Calculated properties

formula & space group & case & theory & remark & result & expt. \\
\hline
Al5InSb6 & C222 & +3.6% [100] uniaxial strain & PET-OMat-S (machine-learned potential) & - & energy relative to the unstrained cell 6.013 meV/atom; uniaxial stress, positive in tension 1.769 GPa & - \\
Ba2O6PbZr & P4/mmm & - & GGA-PBE & doubtful: the gap is so narrow that the bands may be inverted & hole mass (harmonic mean over directions) 1.481 m_e & - \\
Na4Ga4SSe7 & P3m1 & - & r²SCAN & doubtful: it includes the strain energy of another functional's geometry & formation energy -0.19 eV/atom & - \\
Hg4Mg2Se3Te3 & P3m1 & - & RPBE+D3 & - & volume 32.0 Å³/atom & - \\
AlO3Y & P3m1 & - & PET-OMat-S (machine-learned potential) & - & volume 12.7 Å³/atom & AlO3Y (P63/mmc): volume = 12.34 Å³/atom (diffraction) \\
InVSi2S2 & P4mm & - & revTPSS & - & density of states within about 0.2 eV of the Fermi level 0.448 states/eV per atom; spin polarisation near the Fermi level 53.16 %; largest spin moment on one atom 0.841 μB & - \\
GePdPtSi & Pmn21 & - & GGA-PBEsol & - & volume 15.3 Å³/atom & - \\
Mg5Se6Zn & Cmmm & - & MACE-MPA-0 (machine-learned potential) & - & bulk modulus 63 GPa & - \\
Pt4S3Se3Te2 & Pm & - & rSCAN & doubtful: it includes the strain energy of another functional's geometry & formation energy -0.38 eV/atom & - \\
AgPd2Sn2 & P3m1 & - & GGA-PBEsol & - & formation energy -0.40 eV/atom & - \\
GaIn2Sb3 & P3m1 & (0001) in-plane biaxial strain of +3%, no out-of-plane cell relaxation & GGA-PBEsol & doubtful & density of states within about 0.2 eV of the Fermi level 0.047 states/eV per atom; energy relative to the unstrained cell 17.91 meV/atom & - \\
LaNaO6Sn2 & P4/mmm & at a pressure of 12 GPa & GGA-PBE & - & volume 12.7 Å³/atom & - \\
GeHg2Se4 & I-4 & - & LDA & - & volume 25.1 Å³/atom & volume = 25.87 Å³/atom (150 K, diffraction) \\
BiLuO6Sc2 & P4/mmm & - & LDA & - & electron effective mass 0.30 m_e & - \\
alpha-AlLiO2 & - & - & mBJ & - & hole mass (harmonic mean over directions) 2.121 m_e & - \\
Ge5N8Si & I-4 & [100]–[001] shear strain: +4.5% & HSE06@PBE & - & computed band gap 3.18 eV & - \\
K2NbO6Sb & Pmm2 & biaxially strained by -2% in the (100) plane & RPBE & - & electron effective mass 0.25 m_e & - \\
AgCoNi & P3m1 & -2.25% [0001] uniaxial strain & vdW-DF & doubtful & density of states within about 0.4 eV of the Fermi level 1.202 states/eV per atom; largest spin moment on one atom 1.747 μB; energy relative to the unstrained cell 3.911 meV/atom; uniaxial stress, positive in tension -3.862 GPa & - \\
GeO7SiY2 & C2/m & -1% [100] uniaxial strain & PET-OMAD-S (machine-learned potential) & - & energy relative to the unstrained cell 0.436 meV/atom; uniaxial stress, positive in tension -1.045 GPa & - \\
alpha-quartz O2Si & P3221 & biaxially strained by -3% in the (0001) plane & revTPSS & - & volume 12.5 Å³/atom & unstrained O2Si (P3221): volume = 12.58 Å³/atom (298 K, diffraction) \\
Al5AsP4 & Imm2 & -3% [100] uniaxial strain & r²SCAN & - & hole mass (harmonic mean over directions) 0.419 m_e; energy relative to the unstrained cell 8.352 meV/atom; uniaxial stress, positive in tension -4.236 GPa & - \\
Hf3N8Si3 & R-3m & - & PET-MAD-S 1.6 (machine-learned potential) & - & volume 10.7 Å³/atom & - \\
Heusler Ni2MnSb & Fm-3m & - & GGA-PBE & - & magnetic moment 1.00 μB/atom & saturation moment per atom = 0.8175 μB (low-temperature magnetization) \\
CdPb3Se4 & C2/m & biaxially strained by +1.5% in the (100) plane & r²SCAN & - & lattice constant a 13.97 Å; lattice constant b 4.345 Å; lattice constant c 7.559 Å; density 7.728 g/cm³; mean distance to the nearest neighbour 2.947 Å; shortest distance from Se to its first shell of neighbours 2.896 Å & - \\